At the r²SCAN level, NiRuAl₂ in Fm-3m shows a net magnetic moment μ of 0.00 Bohr magnetons per atom.
According to r2SCAN+rVV10, Li₂RhPb in F-43m has a density of 8.44 g/cc, an energy above the lowest-energy combination of other phases of 2 meV/atom, a cohesive energy of the solid of 3.36 eV per atom and an electronic density of states at the Fermi level N(EF) of 0.45 per eV per atom.
According to r²SCAN, pyrochlore La2Ti2O7 in Fd-3m has a theoretical minimum direct band gap of 3.27 eV. Measurements on La2Ti2O7 (monoclinic perovskite, P21) find a band gap of 3.8 eV.
At the r²SCAN level, Sr₂Pd₂Al in Fdd2 shows an average volume per atom of 24.7 A^3/atom. In experiments on it, the volume is 24.52 Å³/atom (293 K, diffraction).
At the r²SCAN level, LaIrZnGeSb in P4/nmm shows a density of 9.14 g/cc, a cohesive energy of the solid of 4.54 eV per atom and an electronic density of states at the Fermi level N(EF) of 0.333 per eV per atom.
According to PBE surface energies in the Wulff construction, the ScRh (B₂) structure at a richness in rhodium of 1 has a percentage of {100} facets of 3.08 % and a percentage of dominant facets of 50.4 %.
At the r2SCAN+rVV10 level, BiCl3 in Cmcm shows a DOS effective mass of electrons mde of 0.67 mₑ, a lightest principal electron mass of 0.35 mₑ, a m*e along the heaviest axis of 1.76 mₑ, an energy separation to the next conduction band at the CBM of 1.07 eV, a hole density-of-states effective mass of 8.06 mₑ and a hole effective mass in the lightest direction of 1.36 mₑ.
According to r²SCAN, Rb₇GdO₅ in P1 (remark: the magnetic order is undecided) has a net magnetic moment μ of 0.54 Bohr magnetons per atom.